Q: What does PET-OMAD-S (machine-learned potential) give for FeNbAs [F$\bar{4}$3m]?
A: The atomic volume is 15.0 Å3/atom.

As measured, Ca3NBi (Pm-3m) has a volume of 23.36 Å³/atom (diffraction).
Task: estimate the DFT (PBEsol) result for antiperovskite Ca3NBi [Pm-3m].
Answer: atomic volume 22.8 Å3/atom

Q: What does DFT (PBEsol) give for Na2LiSb [P63mc]?
A: The atomic volume is 25.9 Å3/atom.

In the lab, unstrained Ir (Fm-3m) shows a volume of 14.15 Å³/atom (diffraction).
Q: What does optB88-vdW give for face-centered cubic iridium (+1.5% (001) biaxial strain)?
A: The atomic volume is 14.9 Å3/atom.

When Ir3Hf (Pm-3m) is measured, the volume is 15.23 Å³/atom (diffraction).
Q: What does r2SCAN+rVV10 give for Ir$_3$Hf [Pm$\bar{3}$m]?
A: The atomic volume is 15.2 Å3/atom.

In the lab, LaP (Fm-3m) shows a volume of 27.18 Å³/atom (diffraction).
Task: estimate the DFT (PBEsol) result for rock-salt lanthanum phosphide [Fm$\bar{3}$m].
Answer: atomic volume 26.7 Å3/atom

When VN (Fm-3m) is measured, the volume is 8.79 Å³/atom (diffraction).
Task: estimate the vdW-DF-cx result for vanadium nitride (VN) [P$\bar{6}$2m].
Answer: atomic volume 9.1 Å3/atom

Q: What does GFN1-xTB (tight binding) give for SnSi$_3$ [P3m1] (+1% (0001) biaxial strain)?
A: The atomic volume is 24.5 Å3/atom.

Measurements on unstrained SrSe (Fm-3m) find a volume of 30.23 Å³/atom (diffraction).
Task: estimate the PET-OMAD-S (machine-learned potential) result for B1 strontium selenide ([001] axis strained uniaxially by +0.75%).
Answer: atomic volume 29.9 Å3/atom

Task: estimate the PET-OMAD-S (machine-learned potential) result for Cu$_6$AuPd [Fm$\bar{3}$m].
Answer: atomic volume 12.5 Å3/atom

Task: estimate the DFT-LDA result for NiCuAl2 [P4/mmm].
Answer: atomic volume 11.9 Å3/atom

Task: estimate the rev-vdW-DF2 result for RhAl [P63/mmc].
Answer: atomic volume 14.2 Å3/atom

In the lab, NiZr2 (I4/mcm) at ambient pressure shows a volume of 18.32 Å³/atom (diffraction).
Task: estimate the DFT (PBE) result for NiZr$_2$ [I4/mcm] (at 3 GPa).
Answer: atomic volume 18.0 Å3/atom

In the lab, Ba (Im-3m) at ambient pressure shows a volume of 62.50 Å³/atom (5 K, diffraction).
Task: estimate the r2SCAN meta-GGA result for bcc barium (at 3 GPa).
Answer: atomic volume 50.5 Å3/atom

Task: estimate the DFT (PBEsol) result for SnSi$_2$ [I4$_1$/amd].
Answer: atomic volume 19.2 Å3/atom

In experiments on ZrO2 (P21/c), the volume is 11.73 Å³/atom (298 K, diffraction).
Task: estimate the DFT (PBE) result for anatase-type zirconia.
Answer: atomic volume 14.5 Å3/atom